{"compound": "NbTlOCl4", "space_group": "C2, #5", "method": "r2SCAN+rVV10", "energy above the hull (EAH) [meV per atom]": 0.0, "atomization energy per atom [eV per atom]": 4.26, "crystallographic density Dx [g cm⁻³]": 4.53, "formation energy with SOC [eV per atom]": -1.771}
{"compound": "BiSrS2F", "space_group": "P4/nmm, #129", "measured": "band gap 1.07 eV (tetragonal layered, powder, optical absorption)", "method": "GW (G₀W₀@r2SCAN)", "calculated E_gap [eV]": 1.41}
{"compound": "Ni8SiB2", "space_group": "C2/m, #12", "method": "r2SCAN", "ΔEf [eV per atom]": -0.27}
{"compound": "Ir2NiMn", "space_group": "I4/mmm, #139", "method": "r2SCAN", "magnetization M [μ_B/atom]": 0.00}